DFT results

formula & symmetry & case & method & calculated direct band gap [eV] & measured \\
\hline
ordered Mg$_{0.5}$Zn$_{0.5}$O(11$\bar{2}$0) surface & P3m1 & 8.2 Å thick & HSE06+D3(BJ) & 3.702 & Mg0.5Zn0.5O (alloy, P63mc): band gap = 4.5 eV (film) \\
GaAl$_{5}$P$_{2}$As$_{4}$ & Cm & - & HSE06@PBE & 2.358 & - \\
ordered InSe$_{0.5}$S$_{0.5}$ & P3m1 & two-dimensional crystal, 3-layer slab & PBE+D3(BJ) & 1.021 & - \\
InScS$_{3}$ & P6$_{3}$/mmc & - & rev-vdW-DF2 & 0.868 & - \\
ordered Mg$_{0.5}$Hg$_{0.5}$S(11$\bar{2}$0) surface & R3m & 6.2 Å thick & GLLB-SC & 3.297 & - \\
ordered Sn$_{0.5}$Si$_{0.5}$O$_{2}$(010) surface & Cmmm & 16.1 Å thick & HSE06@PBE & 3.342 & - \\
rhombohedral Bi2Se3 & R-3m & sheet, 1 layer & LDA & 1.192 & Bi2Se3 (tetradymite-type, 6 quintuple layers, R-3m): optical gap = 0.5 eV (few layers, film, 6 layers, optical absorption) \\
ordered Sc$_{0.5}$Al$_{0.5}$N(110) surface & P4/mmm & 8.6 Å thick & HSEsol & 2.547 & - \\
ZnGeN2 & R3m & (11-20) surface, 8.1 Å film & PBE & 0.394 & bulk ZnGeN2 (Pna21): band gap = 3.2 eV \\
MgZn$_{2}$O$_{3}$(010) surface & Imm2 & 14.7 Å thick & PBE & 1.599 & MgZn2O3 (alloy, P63mc): band gap = 3.99 eV (film, optical transmission) \\
Ge3SSeTe(11-20) surface & P3m1, trigonal & 5.9 Å thick film & HSE06 & 0.945 & - \\
CdZnSSe & P3m1 & (11-20) surface, 6.1 Å film & PBEsol & 1.941 & Cd0.5Zn0.5S0.5Se0.5 (wurtzite, P63mc): band gap = 2.43 eV (film, 300 K, optical transmission) \\
InN(10$\bar{1}$0) surface & - & 12.2 Å thick & HSE06 & 0.933 & bulk InN (P63mc): band gap = 0.7 eV (photoluminescence) \\
InSbSeTe$_{2}$ & R3m & - & HSE03 & 0.474 & - \\
Ga3AlN4 & P3m1 & - & HSE06@PBE & 3.393 & Ga3AlN4 (alloy, P63mc): band gap = 3.95 eV (film, 106 nm, 300 K, spectroscopic ellipsometry) \\
CdHgBeTe$_{3}$(11$\bar{2}$0) surface & P3m1 & 4.5 Å thick & HSE06@PBE & 2.597 & - \\